Formula; Symmetry; System; Functional; Result; expt.
stishovite (silica); -; at 2 GPa; LDA; hole effective mass (harmonic mean over directions) 1.196 m₀; -
cubic strontium fluoride; -; -1.5% biaxial strain in the (110) plane; r²SCAN; conduction-band effective mass 0.52 m₀; -
TiIr3; I4/mmm; -; PET-OMAD-S (machine-learned potential); formation energy -0.6 eV per atom; -
chalcopyrite cadmium germanium arsenide; -; -; PET-OMAD-S (machine-learned potential); "c44 33.87 GPa; ν_VRH 0.306; aggregate compressional wave velocity V_P 4.104 km/s; v_t (polycrystal) 2.171 km/s; Debye temperature from elastic constants 247.0 K"; C44 42.1 GPa (chalcopyrite, single crystal, 290 K, ultrasonic wave velocity), Poisson's ratio 0.315, longitudinal speed of sound 3.78 km/s, Debye temperature 240.9 K (chalcopyrite, calorimetric, extrapolated to 0 K)
TiRhAl2; No. 123; -; PBEsol; average volume per atom 15 Å3/atom; -
Ni3CdN; Pm-3m; -; PBEsol; "N(E) within ~0.2 eV of E_F 0.648 states/eV per atom; Drude plasma energy ħω_p averaged over directions 3.381 eV; orientationally averaged ρλ figure of merit 14.05 10⁻¹⁶ Ω m²"; -
rock-salt SnTe; Fm-3m; -; PET-OMAD-S (machine-learned potential); bulk modulus 44 GPa; bulk modulus 44.7 GPa (cubic, single crystal, 150 K, from single-crystal elastic constants)
zinc-blende cadmium telluride; -; -; PBE+D3(BJ); average volume per atom 35 Å3/atom; volume 34.01 Å³/atom (diffraction)
K4Br3F; No. 221; -; PBEsol; "isotropic shear modulus μ (Hill approximation) 9.11 GPa; modulus of elasticity (Hill average) 23.16 GPa; maximum zone-centre vibrational frequency of the computational cell 153.3 cm⁻¹; ν_VRH 0.271; aggregate compressional wave velocity V_P 3.300 km/s; v_t (polycrystal) 1.850 km/s"; -
InBr; Cmcm; -; PBE; hole effective mass (harmonic mean over directions) 0.330 m₀; -
lanthanum oxychloride (LaOCl); No. 129; at 1.5 GPa; PBEsol; conduction-band effective mass 0.67 m₀; -
AlB2-type scandium diboride; -; at 3 GPa; PBE; "N(E) within ~0.2 eV of E_F 0.306 states/eV per atom; average electron speed at the Fermi level 6.010 10⁵ m/s"; -
ordered Cd0.5Zn0.5Se; No. 115; -; WC; formation energy -0.6 eV per atom; -
iridium oxide (IrO2); No. 136; -; SevenNet-l3i5 (machine-learned potential); average volume per atom 11 Å3/atom; volume 10.68 Å³/atom (diffraction)
γ-TiAl; P4/mmm; at 5 GPa; vdW-DF-cx; "N(E) within ~0.2 eV of E_F 0.874 states/eV per atom; average electron speed at the Fermi level 3.804 10⁵ m/s; Drude plasma energy ħω_p averaged over directions 5.054 eV; intraband plasma frequency ω_p (E ∥ ab) 5.230 eV; c-axis unscreened plasma energy 4.683 eV; orientationally averaged ρλ figure of merit 8.378 10⁻¹⁶ Ω m²"; -
β-tin silicon; -; -; PBEsol; "N(E) within ~0.2 eV of E_F 0.352 states/eV per atom; average electron speed at the Fermi level 12.63 10⁵ m/s; energy difference ΔE relative to the diamond-type (A4) structure 185.8 meV per atom"; -
lead selenide (PbSe); No. 225; on the lattice of BaSe; r²SCAN; calculated minimum direct band gap 1.143 eV; unstrained PbSe (rocksalt, Fm-3m): smallest direct gap 0.29 eV (300 K)
alpha-titanium; -; -; PBEsol; "product of resistivity and electron mean free path in the ab plane 12.40 10⁻¹⁶ Ω m²; bulk resistivity × MFP, c direction 9.825 10⁻¹⁶ Ω m²"; -
alpha-Zr2N2S; -; at 4 GPa; PET-OMAD-S (machine-learned potential); "direction-averaged lattice contribution to the thermal conductivity at 300 K 23.34 W m-1 K-1; lattice thermal conductivity κ_⊥ (normal to c) at 300 K 28.22 W m-1 K-1; phonon thermal conductivity along the c-axis at 300 K 13.59 W m-1 K-1; isotopically pure lattice thermal conductivity κ_pure at 300 K, averaged over x, y and z 25.00 W m-1 K-1"; -
TaMo2; No. 139; on the lattice of WMo2; PBEsol; "average nearest-neighbor distance 2.699 Å; average Ta-site bond length (8 nearest neighbors) 2.738 Å"; -
ZnSe; Cmc21; -; PET-OMAD-S (machine-learned potential); average volume per atom 22 Å3/atom; ZnSe (F-43m): volume 22.55 Å³/atom (diffraction)
In2BAsSb2; I-4m2; -; r²SCAN; N(E) within ~0.2 eV of E_F 0.058 states/eV per atom; -
SrCd2P2; No. 164; -; HSEsol; calculated minimum direct band gap 1.544 eV; band gap 1.29 eV (a direct gap, at 298 K, by photoluminescence, on a powder)
wurtzite zinc oxide; No. 186; +2% uniaxial strain along [0001]; PBEsol+D3; calculated minimum direct band gap 0.902 eV; unstrained ZnO (P63mc): band gap 3.2 eV (bulk)